First-principles data

## HfTi2Nb2N5 (R3m)
MACE-MPA-0 (machine-learned potential) results
isotropic shear modulus μ (Hill approximation): 123.1 GPa
Young's modulus (Voigt–Reuss–Hill average): 322.3 GPa
second-order elastic constant C11: 444.7 GPa
second-order elastic constant C12: 180.1 GPa
second-order elastic constant C13: 227.1 GPa
second-order elastic constant C33: 381.4 GPa

## orthorhombic V₂TaCN₂ (Amm2)
DFT-r2SCAN results
density of states N(E) averaged over approximately EF ± 0.2 eV: 0.587 states/eV per atom

## WSe₂, 2D sheet, uniaxial ΔL/L0 = +6% along the in-plane direction orthogonal to a shortest lattice vector
DFT-HSE06 results
theoretical Eg: 0.0 eV

## orthorhombic CoFeB (Fmmm), ε_biax = +0.8% in the (100) plane
MACE-MPA-0 (machine-learned potential) results
V/N: 9 A^3/atom

## monoclinic AlGaIn₂Sc₄N₈ (Cm), +1.5% uniaxial deformation along [010]
DFT-PBEsol results
V/N: 11 A^3/atom

## cubic ZrOS (P2₁3), ε_biax = +2.25% in the (001) plane
HSE06@PBE results
theoretical lowest direct band-gap energy E_dir: 4.334 eV

## hexagonal CoCuMn₂Ge₂ (P6̄m2), +1.6% uniaxial deformation along [11̄00]
DFT-PBE results
density of states N(E) averaged over approximately EF ± 0.2 eV: 0.721 states/eV per atom
spin polarization near the Fermi level: -15.41 %
max. atomic spin moment ms: 2.892 Bohr magnetons
strain-induced change in total energy: 1.453 meV atom⁻¹
σ (uniaxial, tension positive): 2.345 GPa

## P3-type VNaS₂
DFT-PBE results
density of states N(E) averaged over approximately EF ± 0.2 eV: 1.064 states/eV per atom
average Fermi velocity: 0.769 10⁵ m/s
spin polarization near the Fermi level: 100 %
max. atomic spin moment ms: 1.791 Bohr magnetons

## InCu7O4 (C2/m), +0.5% uniaxial strain along [001]
MACE-MPA-0+D3(BJ) (machine-learned potential) results
V/N: 14 A^3/atom

## hexagonal NbTaC₂ (P6̄m2)
PET-OMat-S (machine-learned potential) results
remark: without LO-TO splitting
highest phonon wavenumber at q = 0 (without LO–TO splitting): 655 cm⁻¹

## cubic TiHfPb₂O₆ (Fm3̄m), (001) plane strained biaxially by +2.25%, remaining dimensions unchanged
SevenNet-l3i5 (machine-learned potential) results
strain-induced change in total energy: 15.55 meV atom⁻¹
mean in-plane stress (negative in compression): 7.779 GPa

## CsCl-type TiNi
rSCAN results
density of states N(E) averaged over approximately EF ± 0.2 eV: 1.232 states/eV per atom
average Fermi velocity: 3.692 10⁵ m/s

## monoclinic Sn₃GeO₈ (C2/m), ε_biax = +3% in the (010) plane
DFT-PBEsol results
theoretical Eg: 0.7 eV

## monoclinic Nb₂TaC₃ (C2/m), ordered, space group C2/m, 50% unlike pairs
SevenNet-0 (machine-learned potential) results
V/N: 11 A^3/atom

## MgZn3O4 (P3m1), -1.2% biaxial strain in the (0001) plane
rigid-ion Morse (force field) results
strain-induced change in total energy: 1.932 meV atom⁻¹
mean in-plane stress (negative in compression): -2.243 GPa

## B-Ta₂O₅, (001) plane strained biaxially by +2.4%, remaining dimensions unchanged
DFT-PBEsol results
directional harmonic mean hole mass ⟨1/mh*⟩⁻¹: 4.480 m0
strain-induced change in total energy: 13.74 meV atom⁻¹
mean in-plane stress (negative in compression): 7.810 GPa

## monoclinic YLaNa₂O₄ (C2/m)
DFT-r2SCAN results
a-axis lattice constant: 11.19 Å
unit-cell edge length b: 3.509 Å
lattice constant c: 6.165 Å
D_calc: 4.700 g cm⁻³
average nearest-neighbour interatomic distance: 2.353 Å
lattice parameter β (conventional cell): 99.62 degrees

## B2 AlNi (Pm3̄m), ε_biax = +0.75% in the (111) plane
DFT-PBEsol results
density of states N(E) averaged over approximately EF ± 0.2 eV: 0.417 states/eV per atom
average Fermi velocity: 6.994 10⁵ m/s
strain-induced change in total energy: 1.469 meV atom⁻¹
mean in-plane stress (negative in compression): 2.598 GPa

## cubic TaPb₂FeO₆ (Fm3̄m)
DFT-PBE results
max. atomic spin moment ms: 3.996 Bohr magnetons
observed: TaPb2FeO6 (alloy, R3m): ordered moment 3.08 μB (for Fe, 10 K, neutron powder diffraction)

## tetragonal ZnCuS₂ (P4̄m2)
DFT (LDA) results
density of states N(E) averaged over approximately EF ± 0.2 eV: 0.595 states/eV per atom
average Fermi velocity: 3.721 10⁵ m/s

## moschelite (HgI) (I4/mmm)
LDA (VWN) results
theoretical Eg: 1.3 eV
observed: band gap 2.37 eV (at 300 K, by optical absorption, on a single crystal)

## SnGeSe₂, 2D sheet, uniaxial strain of -1% parallel to the shortest primitive vector
DFT-PBE results
transverse in-plane strain ε_trans: 0.975 %

## triclinic AlGaIn₃Sb₅ (P1), ordered, space group P1, 47% unlike pairs
mBJ results
directional harmonic mean hole mass ⟨1/mh*⟩⁻¹: 0.080 m0

## hexagonal SnBaGe₃O₉ (P6̄c2), ε_biax = +3.6% in the (101̄0) plane
HSE06@PBE results
theoretical Eg: 4.4 eV